Computed values

Within r²SCAN linear response, Li2ZrV2O5 [C2/m] (transition: Néel) is found to have a Weiss constant θ from linear-response Jij of -1100 K. Cr3F7 [Cmcm] was studied in r²SCAN+U, where its ρ equals 3.26 g cm⁻³ and its ΔE vs. competing phases equals 65 meV per atom. Ba2MnScO5 [Pbam] was studied in r²SCAN+U, where its ρ equals 5.62 g cm⁻³ and its ΔE vs. competing phases equals 18 meV per atom. VCoB [Cmcm] was studied in r2SCAN, where its mean atomic volume equals 9.7 Å3/atom. Within HSE06, ThTiGeO6 [Cm] is found to have a magnetic moment per atom of 0.00 μB/atom. LaAuAl [Imm2] (compare: elements) was studied in PBEsol, where its PBEsol equilibrium volume equals 22.75 Å3/atom and its formation energy calculated with the PBEsol functional equals -0.747 eV per atom. LuNi3Zn2 [P6/mmm] was studied in r2SCAN, where its shear modulus equals 72 GPa and its Young modulus equals 184 GPa. KRu3O6 [P-1] was studied in r²SCAN+rVV10, where its formation energy per atom equals -1.26 eV per atom. Cs2BaI4 [I-42d] was studied in r2SCAN, where its magnetic moment per atom equals 0.00 μB/atom. Within PBE, BeSO4 [P3121] is found to have a formation energy per atom of -1.79 eV per atom. In experiments on BeSO4 (I-4), the formation enthalpy is -1197 kJ/mol (298 K). PbHgF3 [I4/mmm] was studied in HSE06, where its calculated electronic band gap equals 3.12 eV. NaGdS2 [R-3m] was studied in r²SCAN+rVV10, where its mean atomic volume equals 22.8 Å3/atom. Experimentally, NaGdS2 (R-3m) has a volume of 23.16 Å³/atom (293 K, diffraction). Within r²SCAN+U+rVV10, O3-NaTiO2 is found to have a formation energy per atom of -2.74 eV per atom. BaVHO2 [Cmcm] was studied in r²SCAN+U+rVV10, where its maximum local moment m_max equals 1.18 Bohr magnetons, its volume magnetization μ0M equals 0.00 T and its FM stabilisation energy against the most favourable competing order equals -128 meV per magnetic atom. Within r²SCAN+rVV10, K2FeAuI6 [P21/c] is found to have a maximum local moment m_max of 3.81 Bohr magnetons, a volume magnetization μ0M of 0.00 T and a FM stabilisation energy against the most favourable competing order of -20 meV per magnetic atom. Pt3Au [I4/mmm] was studied in r2SCAN, where its ρ equals 20.56 g cm⁻³, its ΔE vs. competing phases equals 64 meV per atom, its cohesive energy equals 5.05 eV per atom and its DOS at the Fermi level equals 1.29 per eV per atom. Within HSE06, on r²SCAN's cells, InPaF6 [P-6] is found to have a HSE06 bandgap pressure coefficient dE_g/dP of -365.5 meV per GPa and a derivative of the HSE06 energy gap with respect to the logarithm of the volume of 4.31 eV. Cr2O5 [C2/m] was studied in HSE06, where its calculated electronic band gap equals 3.19 eV. Within r²SCAN+rVV10, RhSCl [P2/m] is found to have a magnetic moment per atom of 0.00 μB/atom. Within r²SCAN+U, Cr2F5 [P-1] is found to have a mean atomic volume of 14.1 Å3/atom. In the lab, Cr2F5 (C2/c) shows a volume of 12.87 Å³/atom (diffraction). ScCo2RuB2 [Cmmm] was studied in PBE, where its mean atomic volume equals 11.1 Å3/atom. Within r2SCAN, TiBe4Zn [Cmmm] is found to have a formation energy per atom of -0.16 eV per atom. Within HSE06, BeCO3 [R3c] is found to have a calculated electronic band gap of 6.66 eV. KNbWO6 [Pmn21] was studied in r2SCAN, where its mean atomic volume equals 13.7 Å3/atom.